Simulation summary

r2SCAN gives the (001) surface plane of AlGaInN$_{3}$ [No. 4] (9.8 Å thick film) a surface energy σ of 2.12 J/m².
PBEsol predicts that Cu$_{2}$GaInO$_{4}$ [No. 164] has a lattice parameter a of 3.129 Å, a lattice parameter c of 11.52 Å, a density ρ of 6.384 g/cm^3, a mean NN distance of 1.896 Å and a shortest interatomic contact of 1.831 Å.
PBE gives a 2D sheet of Hf$_{3}$S$_{5}$Te a lattice parameter a of 3.702 Å, a b lattice parameter of 19.21 Å and a geometric thickness (center to center of the outermost atoms) of 3.406 Å.
LDA gives rhombohedral BaO$_{3}$Ti a lattice parameter a of 5.601 Å, a lattice parameter c of 6.872 Å, a density ρ of 6.222 g/cm^3, a mean NN distance of 2.067 Å and an average distance between Ti and its 6 nearest neighbours of 1.984 Å. In experiments on it, a = 5.655, c = 6.955 Å (diffraction). In experiments on BaO3Ti (P4mm), the density is 6.017 g/cm³ (theoretical (fully dense) density).
SevenNet-0 (machine-learned potential) predicts that a neutral gallium self-interstitial ($\mathrm{Ga_{i}}$) in alpha-F$_{3}$Ga (fluorine-rich, 32 atoms/cell) has a defect formation energy of 12.99 eV.
PET-OMat-S (machine-learned potential) predicts that the (10$\bar{1}$0) surface plane of Al$_{2}$Cu [No. 164] (4.9 Å thick film) has a surface energy σ of 0.96 J/m².
HSE06@PBE gives AuKS [No. 63] a calculated maximum gap around the Fermi energy of 2.950 eV and a calculated highest occupied to lowest unoccupied eigenvalue gap of 2.950 eV.
PBE predicts that Al2AsSb [P3m1] has a V/N of 26.7 Å³ per atom.
HSE06@PBE gives BaCaH$_{6}$Li$_{2}$ [No. 225] a calculated bandgap energy of 2.93 eV.
PBEsol predicts that Hf3ZrPt4Ge4 [P-43m] has a B$_{0}$ of 164 GPa.
MACE-MPA-0+D3(BJ) (machine-learned potential) gives Al$_{2}$Ga$_{9}$InS$_{9}$Se$_{3}$ [No. 157] a formation energy from the elements of -0.72 eV/atom.
AM05 gives the (110) surface plane of fluorite-type H$_{2}$Ti (4.6 Å thick film) an electron work function of 2.84 eV.
MACE-MPA-0 (machine-learned potential) gives the (10$\bar{1}$0) surface plane of anti-CdI2-type Ag$_{2}$F (7.6 Å thick film) a surface energy σ of 0.57 J/m².
PBEsol predicts that the (001) surface plane of N$_{2}$OZr$_{2}$ [No. 62] (16.8 Å thick film) has a surface energy σ of 2.15 J/m².
SevenNet-l3i5+D3(BJ) (machine-learned potential) predicts that Ba$_{2}$Nb$_{2}$O$_{15}$Sr$_{3}$Ta$_{2}$ [No. 156] (remark: doubtful: the cell and its end members may not have kept one structure) has a mixing enthalpy with respect to P$\bar{3}$m1 Ba$_{5}$Ta$_{2}$Nb$_{2}$O$_{15}$ and P$\bar{3}$m1 Sr$_{5}$Ta$_{2}$Nb$_{2}$O$_{15}$ of 5.413 meV/atom.
HSE06@PBE gives a sheet of WMoTe4 [Cm] (2 layers) a calculated bandgap energy of 1.40 eV.